{"compound": "Na2Ni3O8", "space_group": "P-1, #2", "method": "r2SCAN+U", "volume per atom [Å3/atom]": 12.6}
{"compound": "Bi4SrY2Zn2", "space_group": "P63/mmc, #194", "method": "r2SCAN meta-GGA", "volume per atom [Å3/atom]": 30.7}
{"compound": "F6GaTi", "space_group": "P-1, #2", "method": "r2SCAN+U", "volume per atom [Å3/atom]": 12.5}
{"compound": "AsLaSe", "space_group": "Pnma, #62", "method": "r2SCAN+rVV10", "volume per atom [Å3/atom]": 25.5}
{"compound": "IrPtSn2Sr2", "space_group": "Pmc21, #26", "method": "r2SCAN meta-GGA", "volume per atom [Å3/atom]": 24.0}
{"compound": "Nb2Rh6B", "space_group": "I4/mmm", "method": "r2SCAN meta-GGA", "volume per atom [Å3/atom]": 13.8}
{"compound": "silver bismuth disulfide", "space_group": "P3m1, #156", "method": "r2SCAN+D4", "volume per atom [Å3/atom]": 24.3, "experiment": "AgBiS2 (P-3m1): volume = 22.79 Å³/atom (diffraction)"}
{"compound": "HfNTe", "space_group": "P4/nmm", "method": "r2SCAN+rVV10", "volume per atom [Å3/atom]": 21.6}
{"compound": "S4TaW", "space_group": "Pmma, #51", "method": "r2SCAN+rVV10", "volume per atom [Å3/atom]": 18.8}
{"compound": "Mn3Co5B2", "space_group": "P4/mbm", "method": "r2SCAN meta-GGA", "volume per atom [Å3/atom]": 10.2}
{"compound": "Ta3SiC", "space_group": "Cmcm", "method": "r2SCAN meta-GGA", "volume per atom [Å3/atom]": 14.2}
{"compound": "AuCsHg", "space_group": "P63/mmc, #194", "method": "DFT (PBE)", "volume per atom [Å3/atom]": 37.9}